compound  symmetry  measured  theory  result
RbLiTe  P4/nmm, No. 129  -  DFT-PBE  density 3.69 g/cm³; energy above competing phases -40 meV/atom; cohesive energy 2.67 eV/atom
lithium gallium sulfide  Pna21, No. 33  band gap 3.93 eV (300 K, optical absorption)  an optimally tuned hybrid with spin-orbit coupling  computed band gap 5.12 eV